Computed values

tetragonal Al4As3P [P-4m2, tetragonal] / r2SCAN meta-GGA (remark: without LO-TO splitting) / top optical phonon 438 cm⁻¹
ZrTiNi2Ge4 [P4mm], at 5 GPa / DFT (PBEsol) (remark: without LO-TO splitting) / top optical phonon 291 cm⁻¹
cubic Laves phase Cr2Ti, +1% uniaxial strain along [111] / PET-OMat-S (machine-learned potential) (remark: without LO-TO splitting) / top optical phonon 411 cm⁻¹
tetragonal cesium rubidium osmium oxide CsRbOsO4 [I-4, tetragonal] / MACE-MPA-0 (machine-learned potential) (remark: without LO-TO splitting) / top optical phonon 852 cm⁻¹
orthorhombic intermetallic BaPdZn2Ga [Imm2, orthorhombic], at 2 GPa / DFT (PBEsol) (remark: without LO-TO splitting) / top optical phonon 201 cm⁻¹
trigonal zirconium tantalum tin selenide ZrTaSnSe6 [P3m1, trigonal] / r2SCAN+D3(BJ) (remark: without LO-TO splitting) / top optical phonon 276 cm⁻¹
cubic intermetallic CrMn2Ni [Fm-3m, cubic] / DFT (PBEsol) (remark: doubtful; without LO-TO splitting) / top optical phonon 259 cm⁻¹
2H-elemental silicon, +2% biaxial strain in the (11-20) plane / r2SCAN meta-GGA (remark: without LO-TO splitting) / top optical phonon 503 cm⁻¹ [experiment: unstrained Si (4-layer polytype, P63/mmc): highest zone-centre phonon 516 cm⁻¹ (powder, Raman at room temperature)]
monoclinic sodium yttrium bismuth oxide Na2YBiO4 [P2/m, monoclinic] / DFT (PBEsol) (remark: without LO-TO splitting) / top optical phonon 469 cm⁻¹
cubic intermetallic TaPt3 [Pm-3m, cubic] / EAM (force field) (remark: without LO-TO splitting) / top optical phonon 157 cm⁻¹
hexagonal PbTe (lead monotelluride) [P63/mmc, hexagonal], +1.6% uniaxial strain along [11-20] / SevenNet-l3i5 (machine-learned potential) (remark: without LO-TO splitting) / top optical phonon 97 cm⁻¹ [experiment: unstrained PbTe (rocksalt, Fm-3m): highest zone-centre phonon 31.46 cm⁻¹ (296 K, inelastic neutron scattering)]
tetragonal AgCuGeS4Zn [I-4, tetragonal], +2.25% shear strain between [110] and [001] / r2SCAN meta-GGA (remark: without LO-TO splitting) / top optical phonon 366 cm⁻¹
hexagonal thorium thallium indium fluoride ThTlInF6 [P-6, hexagonal], +1.5% biaxial strain in the (0001) plane / DFT (PBEsol) (remark: without LO-TO splitting) / top optical phonon 431 cm⁻¹
Ti4GaSn [P-6m2], -4.5% biaxial strain in the (11-20) plane / DFT (PBEsol) (remark: without LO-TO splitting) / top optical phonon 373 cm⁻¹
Ga5N2P3 [Imm2] / r2SCAN meta-GGA (remark: without LO-TO splitting) / top optical phonon 582 cm⁻¹
monoclinic P (elemental phosphorus) [P2/m, monoclinic], -0.5% uniaxial strain along [010] / rVV10 (remark: without LO-TO splitting) / top optical phonon 452 cm⁻¹ [experiment: unstrained P (orthorhombic A17 black phosphorus, Cmce): highest zone-centre phonon 467 cm⁻¹ (Raman)]
ZnSc4Zr [P4/mmm] / DFT (PBEsol) (remark: without LO-TO splitting) / top optical phonon 192 cm⁻¹
orthorhombic AsGa2O8Ta [Cmmm, orthorhombic], -3.6% biaxial strain in the (010) plane, other dimensions held / r2SCAN meta-GGA (remark: without LO-TO splitting) / top optical phonon 1017 cm⁻¹
rhombohedral AgInSe2 (AISe) [R-3m, rhombohedral], -1.5% biaxial strain in the (11-20) plane / r2SCAN meta-GGA (remark: without LO-TO splitting) / top optical phonon 178 cm⁻¹ [experiment: unstrained AgInSe2 (I-42d): highest zone-centre phonon 219 cm⁻¹ (single crystal, polarised far-infrared reflectivity at room temperature)]
CaMg2Au2 [I4/mmm] / DFT-LDA (remark: without LO-TO splitting) / top optical phonon 328 cm⁻¹
orthorhombic silver tin telluride Ag2SnTe3 [Imm2, orthorhombic] / DFT (PBEsol) (remark: without LO-TO splitting) / top optical phonon 184 cm⁻¹
tetragonal Ge2N2S [I4/mmm, tetragonal] / PET-OMAD-S (machine-learned potential) (remark: without LO-TO splitting) / top optical phonon 704 cm⁻¹
trigonal hafnium zirconium tin sulfide HfZrSnS6 [P312, trigonal] / rVV10 (remark: without LO-TO splitting) / top optical phonon 317 cm⁻¹
trigonal Mg3STe2 [P-3m1, trigonal], +2% biaxial strain in the (10-10) plane / DFT (PBEsol) (remark: without LO-TO splitting) / top optical phonon 296 cm⁻¹
tetragonal Al2Se4Te [I4/m, tetragonal], -1% uniaxial strain along [110] / DFT (PBEsol) (remark: without LO-TO splitting) / top optical phonon 402 cm⁻¹
SrCa4O5 [C2/m] / DFT (PBEsol) (remark: without LO-TO splitting) / top optical phonon 466 cm⁻¹
cubic cesium lithium aluminum chloride Cs2LiAlCl6 [Fm-3m, cubic] / vdW-DF-cx (remark: without LO-TO splitting) / top optical phonon 350 cm⁻¹
ilmenite lithium metaniobate, +4.5% shear strain between [1-100] and [11-20] / HISS (remark: without LO-TO splitting) / top optical phonon 835 cm⁻¹ [experiment: unstrained LiNbO3 (R-3): highest zone-centre phonon 738 cm⁻¹ (powder, Raman scattering)]
Cd4Zn2Se2Te3S [P1], -1% biaxial strain in the (100) plane / MACE-MPA-0 (machine-learned potential) (remark: without LO-TO splitting) / top optical phonon 263 cm⁻¹
2H-YCuO2 [P63/mmc] / PET-OMAD-S (machine-learned potential) (remark: without LO-TO splitting) / top optical phonon 727 cm⁻¹
CsPtO6I [P312] / r2SCAN+D3(BJ)-ATM (remark: without LO-TO splitting) / top optical phonon 665 cm⁻¹
InGaB2Sb4 [Amm2] / HISS (remark: without LO-TO splitting) / top optical phonon 554 cm⁻¹